When scrutinyite-type tin dioxide is calculated with AM05, the average volume per atom is 12.3 A^3/atom. In the lab, SnO2 (P42/mnm) shows a volume of 11.91 Å³/atom (diffraction).
When W3MoO12 (Pmm2) is calculated with SevenNet-l3i5 (machine-learned potential), the average volume per atom is 14.5 A^3/atom.
When zinc-blende mercury selenide (+2.4% biaxial strain in the (001) plane) is calculated with r²SCAN, the average volume per atom is 30.0 A^3/atom. In experiments on unstrained HgSe (F-43m), the volume is 27.98 Å³/atom (diffraction).
We ran GGA-PBEsol on gray As (R-3m) and found that its average volume per atom is 20.9 A^3/atom. Experiment gives it a volume of 21.33 Å³/atom (78 K, diffraction).
We ran LDA on PbSi5 (P3m1, trigonal) and found that its average volume per atom is 21.9 A^3/atom.
When ordered Hg0.25Cd0.75S0.5Se0.5 (P3m1, trigonal) (+1% biaxial strain in the (0001) plane) is calculated with GGA-PBE, the average volume per atom is 28.5 A^3/atom.
When In3AlO6 (R3) (-1.6% uniaxial strain along [0001]) is calculated with GGA-PBE, the average volume per atom is 11.8 A^3/atom.
We ran r²SCAN on L12 Fe3Ge (remark: doubtful) and found that its average volume per atom is 12.3 A^3/atom. Experimentally, Fe3Ge (P63/mmc) has a volume of 12.21 Å³/atom (diffraction).
When ordered Ge0.75Si0.25 (P3m1, trigonal) is calculated with GFN1-xTB (tight binding), the average volume per atom is 23.7 A^3/atom.
We ran EAM (force field) on Cu4Ni (C2/m, monoclinic) (-3% biaxial strain in the (001) plane) and found that its average volume per atom is 11.4 A^3/atom.
When ordered Na0.5Li0.5TaO3 (R32, rhombohedral) (+4.5% uniaxial strain along [1-100]) is calculated with GGA-PBE, the average volume per atom is 11.9 A^3/atom.
When ordered In0.5Al0.5Sb (I-42d, tetragonal) is calculated with PBE+D4, the average volume per atom is 32.0 A^3/atom.
We ran GGA-PBEsol on F3Li2Na (P2/m, monoclinic) and found that its average volume per atom is 9.6 A^3/atom.
When ordered Al1.5Ga0.5O3 (R3, rhombohedral) (+1% biaxial strain in the (0001) plane) is calculated with PET-OMat-S (machine-learned potential), the average volume per atom is 9.2 A^3/atom.
When BiSb3Se3Te3 (R3m, rhombohedral) (+1.6% uniaxial strain along [100]) is calculated with PBE+D3(BJ), the average volume per atom is 29.4 A^3/atom.
When Pt (Fm-3m) (+0.8% biaxial strain in the (001) plane) is calculated with PET-OMAD-S (machine-learned potential), the average volume per atom is 15.0 A^3/atom. Measurements on unstrained Pt (Fm-3m) find a volume of 15.09 Å³/atom (diffraction).